Co4Pt in Immm / r²SCAN (remark: without LO-TO splitting) / top optical phonon 252 cm⁻¹
Mn3FeAl4 in P4/mmm / PET-OMat-S (machine-learned potential) (remark: doubtful: it relaxed to a cell whose proportions differ from the given one's by over 8%; without LO-TO splitting) / top optical phonon 343 cm⁻¹
TiSn2Te6 in P-31m / HSE06+D3(BJ) (remark: without LO-TO splitting) / top optical phonon 246 cm⁻¹
L12 NbRu3 in Pm-3m / GGA-PBEsol (remark: without LO-TO splitting) / top optical phonon 209 cm⁻¹
PdIn2 in I4/mcm / HSE (remark: doubtful: differences from other cells or methods may come from unequal k-meshes, smearings or other settings; without LO-TO splitting) / top optical phonon 192 cm⁻¹
CaLa2Zn in P4/mmm, under biaxial strain of +1.6% in the (100) plane, other dimensions fixed / r²SCAN (remark: without LO-TO splitting) / top optical phonon 127 cm⁻¹
TiFeNiSi2 in I-4m2 / HSE (remark: without LO-TO splitting) / top optical phonon 565 cm⁻¹
zinc-blende AlAs, +3% strain along [110], no Poisson relaxation / GGA-PBEsol (remark: without LO-TO splitting) / top optical phonon 345 cm⁻¹ [lab value: unstrained AlAs (zinc blende, F-43m): highest zone-centre phonon 363 cm⁻¹ (Raman)]
CsZnTlF4 in I4mm / PET-MAD-S 1.6 (machine-learned potential) (remark: without LO-TO splitting) / top optical phonon 406 cm⁻¹
ordered Ge0.375Si0.625 in R3m, under uniaxial strain of -1.6% in the [0001] direction / PET-OMAD-S (machine-learned potential) (remark: without LO-TO splitting) / top optical phonon 486 cm⁻¹
ε-Ti2N in P42/mnm, +0.75% uniaxial strain along [110] / r²SCAN (remark: without LO-TO splitting) / top optical phonon 641 cm⁻¹
Ba2CaLaSb2 in P-4m2 / r²SCAN (remark: without LO-TO splitting) / top optical phonon 161 cm⁻¹
MgZnSi in F-43m, constrained to the MgZnGa lattice / PET-OMAD-S (machine-learned potential) (remark: without LO-TO splitting) / top optical phonon 221 cm⁻¹
CdRhNiPb in F-43m / r²SCAN (remark: without LO-TO splitting) / top optical phonon 160 cm⁻¹
Al5N2As3 in Imm2 / PET-OMat-S (machine-learned potential) (remark: without LO-TO splitting) / top optical phonon 669 cm⁻¹
BiRhCl6 in C2, constrained to the BiRhBr6 lattice / PET-MAD-S 1.6+D3(BJ) (machine-learned potential) (remark: without LO-TO splitting) / top optical phonon 307 cm⁻¹